Within PBE+D3(BJ), Vac(S)^× (site 2 of 6) in WMo3S6Se2 in Cm (24-atom simulation cell) is found to have a theoretical width of the largest electronic gap close to EF of 0.308 eV and a theoretical E_LUMO − E_HOMO of 0.308 eV.
Al(Mo) (next to 6 S) in MoSSe in P-6m2 (1 in every 8 substituted) was studied in r2SCAN+rVV10, where its theoretical width of the largest electronic gap close to EF equals 0.565 eV and its theoretical E_LUMO − E_HOMO equals 0.000 eV. Experimentally, MoSSe (Janus 1H monolayer, P3m1) has an optical gap of 1.75 eV (monolayer, 77 K, photoluminescence).
w-boron nitride was studied in DFT-HSE06, where its theoretical width of the largest electronic gap close to EF equals 6.517 eV and its theoretical E_LUMO − E_HOMO equals 6.517 eV. In the lab, BN (hexagonal, P63/mmc) shows a band gap of 6.4 eV (approximate).
Within DFT-r2SCAN, GaAlN2 in P3m1 is found to have a theoretical width of the largest electronic gap close to EF of 3.234 eV and a theoretical E_LUMO − E_HOMO of 3.234 eV.
Vac(O)^× (next to 4 Zn) in MgZnO2 in P3m1 (32-atom simulation cell) was studied in DFT-HSE06, where its theoretical width of the largest electronic gap close to EF equals 3.155 eV and its theoretical E_LUMO − E_HOMO equals 3.155 eV. When Mg0.5Zn0.5O (alloy) is measured, the band gap is 4.5 eV (film, metastable solid solution).
Within DFT-HSE06, Cu2ZnHfS4 in I-4 is found to have a theoretical width of the largest electronic gap close to EF of 2.409 eV and a theoretical E_LUMO − E_HOMO of 2.409 eV.
Vac(O)^× in layered alpha-lithium aluminium oxide (28-atom simulation cell) was studied in mBJ, where its theoretical width of the largest electronic gap close to EF equals 5.914 eV and its theoretical E_LUMO − E_HOMO equals 5.914 eV.
A 2D form of WMoS4 was studied in GFN1-xTB (tight binding), where its theoretical width of the largest electronic gap close to EF equals 1.693 eV and its theoretical E_LUMO − E_HOMO equals 1.693 eV.